Ba2FeNbO6 in P4/mmm, +1.2% shear strain between [100] and [001] by DFT (PBE) => D(E) averaged from about 0.2 eV below to about 0.2 eV above EF 0.248 states/eV per atom, spin polarization P close to the Fermi level -49.62 %, largest single-site spin moment (m_max) 3.537 μ_B, strain-induced change in total energy 0.527 meV/atom, shear component of the stress tensor 1.023 GPa
hexagonal Ti₆GaAs in #187, ε_biax = +2% in the (0001) plane, all other strains zero by RPBE => D(E) averaged from about 0.2 eV below to about 0.2 eV above EF 0.919 states/eV per atom
Ti2SiGe in Pmmm, -1.5% biaxial strain in the (001) plane by DFT (PBEsol) => D(E) averaged from about 0.2 eV below to about 0.2 eV above EF 0.598 states/eV per atom, strain-induced change in total energy 5.436 meV/atom, mean biaxial stress (tension positive) -3.894 GPa
cubic Au₂Na in #227, uniaxially strained by +1.5% along [110] by DFT (PBE) => D(E) averaged from about 0.2 eV below to about 0.2 eV above EF 0.246 states/eV per atom, strain-induced change in total energy 1.093 meV/atom, longitudinal stress in uniaxial tension (+) or compression (−) 1.169 GPa
α-MnTe, ε_biax = -3% in the (0001) plane, all other strains zero by DFT (PBE) (remark: doubtful) => D(E) averaged from about 0.2 eV below to about 0.2 eV above EF 0.255 states/eV per atom, strain-induced change in total energy 15.54 meV/atom
AlNbSe2Te2 in P-6m2 by vdW-DF-cx => D(E) averaged from about 0.2 eV below to about 0.2 eV above EF 1.119 states/eV per atom
cubic AgSb₃ in #221 by r2SCAN meta-GGA => D(E) averaged from about 0.2 eV below to about 0.2 eV above EF 0.564 states/eV per atom
orthorhombic CrCS in #31, uniaxially strained by -1% along [001] by DFT-LDA => D(E) averaged from about 0.2 eV below to about 0.2 eV above EF 0.636 states/eV per atom
cubic Li₃Pt in #225 by DFT (PBEsol) => D(E) averaged from about 0.2 eV below to about 0.2 eV above EF 0.309 states/eV per atom, mean magnitude of the group velocity on the Fermi surface 6.431 10⁵ m/s
tetragonal SrFeO₂ in #123, ε_biax = +2.4% in the (001) plane, all other strains zero by WC => D(E) averaged from about 0.2 eV below to about 0.2 eV above EF 0.496 states/eV per atom, mean magnitude of the group velocity on the Fermi surface 3.227 10⁵ m/s, spin polarization P close to the Fermi level -68.87 %, largest single-site spin moment (m_max) 2.806 μ_B, strain-induced change in total energy 14.56 meV/atom, mean biaxial stress (tension positive) 6.759 GPa [experiment: unstrained SrFeO2 (P4/mmm): ordered moment 3.6 μB (for Fe, 10 K, neutron powder diffraction)]
tetragonal Sn₂Al in #139, uniaxially strained by -1.5% along [110] by DFT (PBE) => D(E) averaged from about 0.2 eV below to about 0.2 eV above EF 0.558 states/eV per atom, longitudinal stress in uniaxial tension (+) or compression (−) 0.873 GPa
hexagonal HfZr₃ in #187 by DFT-LDA => D(E) averaged from about 0.2 eV below to about 0.2 eV above EF 0.990 states/eV per atom, mean magnitude of the group velocity on the Fermi surface 3.104 10⁵ m/s
hexagonal Au₄InGe in #187, using the Li₄InGe cell parameters by DFT (PBE) => D(E) averaged from about 0.2 eV below to about 0.2 eV above EF 0.343 states/eV per atom
monoclinic TiTaAg₂ in #10 by DFT (PBEsol) => D(E) averaged from about 0.2 eV below to about 0.2 eV above EF 0.834 states/eV per atom, mean magnitude of the group velocity on the Fermi surface 3.844 10⁵ m/s
cubic Fe in #229, Fmmm symmetry prior to relaxation by DFT (PBEsol) => D(E) averaged from about 0.2 eV below to about 0.2 eV above EF 0.942 states/eV per atom, mean magnitude of the group velocity on the Fermi surface 4.115 10⁵ m/s, spin polarization P close to the Fermi level 46.30 %, largest single-site spin moment (m_max) 2.125 μ_B, energy relative to bcc -2.96 meV/atom [experiment: ordered moment 2.2 μB (for Fe, polarized neutron diffraction)]
orthorhombic SiC in #51 by GFN1-xTB (tight binding) (remark: doubtful: it relaxed to a cell whose proportions differ from the given one's by over 8%) => D(E) averaged from about 0.2 eV below to about 0.2 eV above EF 0.169 states/eV per atom, mean magnitude of the group velocity on the Fermi surface 7.061 10⁵ m/s